DFT results

[G0W0@r2SCAN] rhombohedral lanthanum bismuth oxide La₃BiO₆ in #148: hole complexity factor (G0W0) = 2.8, single-shot GW effective mass of holes in the lightest direction = 1.75 mₑ, hole mass mh at the G_0W_0 level (max. over directions) = 3.46 mₑ, assured hole complexity factor (G0W0) = 2.8, assured G0W0 hole DOS effective mass = 4.45 mₑ
[r2SCAN+rVV10] tetragonal Ga₂GeTe (101) surface in #122 (remark: may be polar): specific surface energy = 0.84 J/m2
[r2SCAN+rVV10] tetragonal Al₂SbP (110) surface in #122: valence band maximum below the vacuum level = 5.50 eV
[Boltzmann equation in the hybrid HSE06] Ge3P4 in P-43m, temperature: 800, grain: 20: direction-averaged lattice thermal conductivity κ_lat at 800 K from the HSE06 phonon BTE = 8.58 W m⁻¹ K⁻¹, lattice thermal conductivity along the least conductive direction at 800 K (BTE, HSE06) = 8.58 W m⁻¹ K⁻¹, κL,max/κL,min at 800 K (HSE06, BTE) = 1.00, mean frequency-normalised phonon linewidth at 800 K from HSE06 Boltzmann transport = 1.05 %, wave-like tunneling fraction of κL at 800 K from the Boltzmann transport equation with HSE06 = 1.86 %, average lattice thermal conductivity at 800 K for a grain size of 20 nm (BTE, HSE06) = 3.44 W m⁻¹ K⁻¹
[r2SCAN+rVV10] wurtzite CdS: formation energy per atom = -0.79 eV/atom [measured: formation enthalpy = -161.9 kJ/mol, or -0.839 eV/atom (greenockite, 298.15 K)]
[r²SCAN] orthorhombic calcium zinc germanide Ca₃Zn₂Ge₃ in #63: formation energy per atom = -0.61 eV/atom
[r²SCAN] LuMgCrS4 in Imma: K0 = 75 GPa
[HSE] orthorhombic CsZnTiOF₅ in #74: computed VBM–CBM gap = 4.96 eV
[Boltzmann equation in the hybrid HSE06] orthorhombic thallium copper zirconium selenide TlCuZrSe₃ in #63, temperature: 300: direction-averaged lattice thermal conductivity κ_lat at 300 K from the HSE06 phonon BTE = 0.91 W m⁻¹ K⁻¹, lattice thermal conductivity along the least conductive direction at 300 K (BTE, HSE06) = 0.29 W m⁻¹ K⁻¹, κL,max/κL,min at 300 K (HSE06, BTE) = 4.57, mean frequency-normalised phonon linewidth at 300 K from HSE06 Boltzmann transport = 7.52 %, wave-like tunneling fraction of κL at 300 K from the Boltzmann transport equation with HSE06 = 22.89 % [measured: thermal conductivity = 0.88 W/(m K) (295 K)]
[HSE] orthorhombic GeO in #19: computed direct gap Eg^dir = 1.67 eV
[r2SCAN+rVV10] monoclinic copper zinc gallium telluride CuZnGaTe₃ in #8: K0 = 55 GPa
[r²SCAN] CaBi2 in Cmcm, (041) surface: specific surface energy = 0.48 J/m2
[r2SCAN+rVV10] CsCl-type ScCu: cell volume per atom = 16.8 Å³/atom [measured: volume = 17.26 Å³/atom (diffraction)]
[r2SCAN+rVV10] trigonal lanthanum silver zinc arsenide LaAgZnAs₂ in #156: K0 = 77 GPa
[r²SCAN] trigonal molybdenum carbide Mo₂C in #162: total magnetic moment per atom = 0.00 Bohr magnetons per atom
[r2SCAN+rVV10] monoclinic YMo₂SbO₉ in #15: cell volume per atom = 15.2 Å³/atom
[r2SCANh] Lu2O3 in Ia-3: optical permittivity ε_opt = 3.70, lowest optical phonon frequency ω_opt(Γ) = 84 1/cm, ω_max(Γ) with LO–TO splitting = 624 1/cm [measured: electronic permittivity = 4]
[r²SCAN] orthorhombic scandium vanadium carbide Sc₃VC₄ in #71: total magnetic moment per atom = 0.00 Bohr magnetons per atom
[r2SCAN+rVV10] tetragonal RbMg₄As₂P in #123: K0 = 32 GPa
[r²SCAN] monoclinic CaMg₃GeN₄ in #8: shear modulus G = 69 GPa, modulus of elasticity in tension = 174 GPa
[r2SCANh] monoclinic SrZnB₂O₅ in #15: formation energy per atom = -2.62 eV/atom
[r2SCAN0] monoclinic barium yttrium fluoride BaY₂F₈ in #12: total magnetic moment per atom = 0.00 Bohr magnetons per atom
[r²SCAN] tetragonal gadolinium copper oxide Gd₂CuO₄ in #139: formation energy per atom = -2.88 eV/atom
[Boltzmann equation in r2SCAN] Hf₂AlN MAX phase in #194 (remark: without scattering by electrons; metallic, and in good metals electrons carry most of the heat; the lattice part leaves out scattering by electrons, so may be too high): r²SCAN Wiedemann-Franz electronic thermal conductivity κel at 300 K = 40.00 W m⁻¹ K⁻¹, highest-to-lowest directional ratio of lattice thermal conductivity κl at 300 K obtained by solving the BTE with r2SCAN force constants = 1.73, minimum over directions of the lattice thermal conductivity κl at 300 K from r2SCAN Boltzmann transport = 16.22 W m⁻¹ K⁻¹, lattice thermal conductivity (κxx + κyy + κzz)/3 at 300 K in r2SCAN = 24.1 W m⁻¹ K⁻¹